Calculated properties

Experimentally, Mn0.50Zn0.50 (alloy, β1, CsCl type, Pm-3m) has an ordered moment of 3.4 μB (for Mn, canted, total Mn moment, neutron diffraction). Within LDA, MnZn in Pm$\bar{3}$m, no. 221 (remark: not the ground state) is found to have a largest spin moment on one atom of 2.765 μB.
Within TPSS, KFeHf$_{2}$O$_{6}$ in Amm2, no. 38 is found to have a largest spin moment on one atom of 3.925 μB.
When AgCrS2 (R3m) is measured, the ordered moment is 2.66 μB (for Cr, at 1.5 K, by neutron diffraction, on a powder). Within PBE+U, AgCrS$_{2}$ in R3m, no. 160 (ε$_{biax}$ = -2% in the (0001) plane) is found to have a largest spin moment on one atom of 3.253 μB, an energy relative to the unstrained cell of 5.770 meV/atom and a mean in-plane stress, positive in tension of -2.417 GPa.
Ni$_{2}$GaSn$_{3}$ in Fd$\bar{3}$m, no. 227 was studied in PBE, where its largest spin moment on one atom equals 0.000 μB.
When Ni (Fm-3m) is measured, the ordered moment is 0.62 μB (for Ni, neutron scattering). Ni in I4/mmm, no. 139 was studied in PBEsol, where its largest spin moment on one atom equals 0.000 μB.
Ca$_{3}$FeNiO$_{6}$ in R$\bar{3}$c, no. 167 was studied in PBE+U, where its largest spin moment on one atom equals 4.230 μB.
Measurements on unstrained NiO (rhombohedral, R-3m) find an ordered moment of 2 μB (for Ni, neutron diffraction). Within PBEsol, NiO in R$\bar{3}$m, no. 166 (uniaxial [11$\bar{2}$0] strain of +3%, laterally clamped) is found to have a largest spin moment on one atom of 1.284 μB, an energy relative to the unstrained cell of 7.284 meV/atom and a uniaxial stress, positive in tension of 9.016 GPa.
Ba$_{4}$MnCoO$_{6}$ in Cc, no. 9 was studied in PBE+U, where its largest spin moment on one atom equals 4.430 μB.
Within PBE+U, Gd$_{3}$TiSb$_{5}$ in P6$_{3}$/mcm, no. 193 is found to have a largest spin moment on one atom of 6.930 μB.
HfWTiO$_{6}$ in Imm2, no. 44 was studied in HSE06, where its largest spin moment on one atom equals 1.028 μB.
Experiment gives HFeO2 (Pnma) an ordered moment of 4 μB (α (goethite), for Fe). Within WC, goethite (HFeO$_{2}$) is found to have a largest spin moment on one atom of 3.615 μB.
Within PBE, Mn2Al8Ge in P21/c is found to have a largest spin moment on one atom of 0.000 μB.